[PBEsol] monoclinic ordered Cd0.75Zn0.25Se (Cm, monoclinic), (010)-oriented surface, 10.5 Å slab: calculated smallest direct gap = 1.454 eV
[PBE+D3(BJ)] rhombohedral Y2Se3 (R-3m, rhombohedral), ultrathin sheet, 1-layer slab: calculated smallest direct gap = 2.488 eV
[r2SCAN+rVV10] rhombohedral GeSb2Te4 (R3m, rhombohedral): calculated smallest direct gap = 0.274 eV
[r2SCAN+D4] monoclinic InBi2Sb3Te9 (Cm, monoclinic), ultrathin sheet, 1-layer slab: calculated smallest direct gap = 0.977 eV
[HSE06] orthorhombic HfTe5 (Cmcm, orthorhombic), ultrathin sheet, layer count 2 (remark: doubtful: the step to a band edge, which was taken from another method's bands, may not hold here): calculated smallest direct gap = 0.204 eV; vs experiment: bulk HfTe5 (Cmcm): band gap = 0.02 eV (single crystal, Arrhenius fit of resistance)
[LDA] monoclinic TaYO4 (P21, monoclinic): calculated smallest direct gap = 3.257 eV; vs experiment: TaYO4 (C2/c): optical gap = 5.0 eV (single crystal, absorption edge from Tauc plots of polarized transmittance)
[HSE06@PBE] monoclinic InSe: calculated smallest direct gap = 1.898 eV; vs experiment: InSe (rhombohedral, R3m): smallest direct gap = 1.35 eV
[RPBE+D3] trigonal GaInNAs (P3m1, trigonal), (11-20)-oriented surface, 5.6 Å slab: calculated smallest direct gap = 0.705 eV
[HSE06@PBE] tetragonal Al2InPAs2 (I-4m2, tetragonal), (100)-oriented surface, 6.1 Å slab: calculated smallest direct gap = 1.260 eV
[HSE06@PBE] monoclinic ordered Sn0.4Ge0.6S0.4Te0.6 (Cm, monoclinic): calculated smallest direct gap = 0.413 eV
[HSE06] Ga2AlSbAs2 (Imm2), (100) surface, 8.3 Å film: calculated smallest direct gap = 1.503 eV
[HSE06] tetragonal PNbS4 (I-4, tetragonal), (100)-oriented surface, 8.4 Å slab (remark: doubtful: the cells may differ in a second way, such as a distortion that only some of them made, so their differences needn't come from the stated change): calculated smallest direct gap = 1.142 eV
[HSE06@PBE] vacancy-ordered double perovskite SnCs2Cl6 (Fm-3m, cubic), (111)-oriented surface, 6.0 Å slab: calculated smallest direct gap = 4.352 eV; vs experiment: bulk SnCs2Cl6 (vacancy-ordered double perovskite, Fm-3m): band gap = 3.9 eV
[r2SCAN] wurtzite AlSb (P63mc): calculated smallest direct gap = 1.381 eV; vs experiment: AlSb (F-43m): smallest direct gap = 2.22 eV (300 K)
[HSE06@PBE] cubic HfSr2SiO6 (Fm-3m, cubic): calculated smallest direct gap = 6.201 eV
[HSE06@PBE] AlBN2 (P3m1), (11-20) surface, 7.1 Å film: calculated smallest direct gap = 3.678 eV
[HSE06@PBE] monoclinic ordered W0.5Mo0.5STe (Cm, monoclinic), ultrathin sheet, layer count 2: calculated smallest direct gap = 0.861 eV
[HSE03] trigonal ordered ZnS0.5Te0.5 (P3m1, trigonal), (11-20)-oriented surface, 4.0 Å slab: calculated smallest direct gap = 3.692 eV
[HSE06@PBE] cubic PtRbCsCl6 (F-43m, cubic), (110)-oriented surface, 11.0 Å slab: calculated smallest direct gap = 3.321 eV
[PBEsol] LiGaO2 (Pna21): calculated smallest direct gap = 3.264 eV; vs experiment: optical gap = 5.6 eV (at an unstated temperature, on a sample made by ion exchange)
[HSE06@PBE] monoclinic Ga3As2Sb (C2, monoclinic), (100)-oriented surface, 18.5 Å slab: calculated smallest direct gap = 1.209 eV
[PW91] orthorhombic Nb2O5 (Pmmn, orthorhombic), (010)-oriented surface, 19.3 Å slab: calculated smallest direct gap = 1.619 eV; vs experiment: bulk Nb2O5 (orthorhombic, Pbam): band gap = 3.5 eV
[HSE06@PBE] orthorhombic ordered Ge0.5Si0.5O2 (P21212, orthorhombic), (010)-oriented surface, 7.0 Å slab: calculated smallest direct gap = 4.548 eV
[PBEsol] trirutile-type Bi2MgO6, (100)-oriented surface, 7.3 Å slab: calculated smallest direct gap = 0.810 eV; vs experiment: bulk Bi2MgO6 (trirutile, P42/mnm): band gap = 1.66 eV (powder, UV-Vis diffuse reflectance)
[PBEsol] SnGeS3 (P21/c), sheet, 1 layer: calculated smallest direct gap = 1.834 eV; vs experiment: bulk SnGeS3 (P21/c): band gap = 2.23 eV
[PBE+D3(BJ)] monoclinic BiSbTe3 (C2/m, monoclinic) (remark: doubtful: the gap is so narrow that the bands may be crossed or inverted): calculated smallest direct gap = 0.026 eV
[HSE06] hexagonal PbTe (P63/mmc, hexagonal), (010)-oriented surface, 7.7 Å slab: calculated smallest direct gap = 1.090 eV; vs experiment: bulk PbTe (rocksalt, Fm-3m): smallest direct gap = 0.32 eV (300 K, direct)
[PBE0@PBE] cotunnite-type ZrO2 (Pnma): calculated smallest direct gap = 5.434 eV; vs experiment: ZrO2 (monoclinic, P21/c): smallest direct gap = 5.3 eV (electron energy loss spectroscopy)
[HSE06@PBE] Sn3S5Se (R3), sheet, 1 layer: calculated smallest direct gap = 2.474 eV
[HSE06@PBE] monoclinic ZnSiS3 (Cc, monoclinic), (010)-oriented surface, 5.6 Å slab: calculated smallest direct gap = 2.798 eV
[HSE06@PBE] trigonal InAl5N6 (P31m, trigonal), (10-10)-oriented surface, 14.4 Å slab: calculated smallest direct gap = 3.656 eV
[PBE] ilmenite-type LiTaO3 (R-3), (11-20) surface, 5.3 Å film: calculated smallest direct gap = 4.093 eV; vs experiment: bulk LiTaO3 (R3c): smallest direct gap = 4.9 eV (298 K)